Computed values

1. MgAg in R-3m, #166: DFT-PBEsol mean atomic volume 18.1 Å³/atom; vs lab value: MgAg (Pm-3m): volume 18.00 Å³/atom (diffraction)
2. MgBe3O4 in Pm, #6: DFT (LDA) mean atomic volume 7.9 Å³/atom
3. TaBiCa2O6 in P2_1/c, #14: MACE-MPA-0+D3(BJ) (machine-learned potential) mean atomic volume 14.0 Å³/atom
4. ordered Ge1.5Si1.5N4 in P-6, #174, biaxial ε_∥ = +2%, (0001) plane: PBE+D3 mean atomic volume 11.9 Å³/atom